Calculated properties

According to PBEsol, beryllium selenate (space group I-4, tetragonal) has a volume per atom of 13 A^3/atom.

At the PBE level, B2 NiMn (space group Pm-3m, cubic) shows a magnetic moment of 2.3 μB per atom.

According to AM05, ZrTaNb2N4 (space group P-6m2, hexagonal) (uniaxial strain ε = -3% along [0001]) has a density of states N(E) averaged over approximately EF ± 0.2 eV of 0.250 states/eV per atom.

At the PBE level, a 2D slab of Ga3As2N (with the lattice vectors of Ga3P2N) shows a directional harmonic mean hole mass ⟨1/mh*⟩⁻¹ of 0.580 mₑ.

At the PBEsol level, wurtzite zinc monosulfide shows an electron band mass of 0.17 mₑ. In experiments on it, the electron mass is 0.28 m_e (experimental value quoted from Madelung's 1992 compilation).

At the r²SCAN level, CsRbSn2Br6 (space group P4/mmm) (+1% biaxial strain in the (100) plane) (remark: doubtful) shows a ΔE vs. the undeformed cell of 1.195 meV atom⁻¹.

At the r²SCAN level, Ga6PAs5 (space group Cm) (on the lattice of In6PAs5) shows a mean distance to the closest neighbouring atom of 2.610 Å and a ⟨d⟩ from the Ga site to its 4 NNs of 2.631 Å.

According to rev-vdW-DF2, 2H-tungsten(IV) telluride (ε_biax = +0.75% in the (0001) plane) has an electron band mass of 0.44 mₑ.

At the LDA level, Sc2InN3 (space group C2/m) (C2/m order with 50% unlike pairs) shows an E − E(C2/m order, 44% unlike pairs) of 8.080 meV atom⁻¹.

At the PBEsol level, a 2D slab of AsSbI6 (remark: without LO-TO splitting) shows a highest optical phonon frequency at Γ of 199 cm-1.

According to LDA, CuZn (space group R-3m, rhombohedral) has a cell parameter a of 2.585 Å, a lattice parameter c of 12.38 Å, a density of 8.963 g/cm³ and a mean distance to the closest neighbouring atom of 2.547 Å. As measured, CuZn (zhanghengite, Pm-3m) has a density of 8.32 g/cm³ (calculated from X-ray cell).

According to HSE06@PBE, MgSiAs2 (space group Pna21) has a calculated minimum direct band gap of 2.225 eV. Experimentally, MgSiAs2 (I-42d) has an optical gap of 1.83 eV (at an unstated temperature).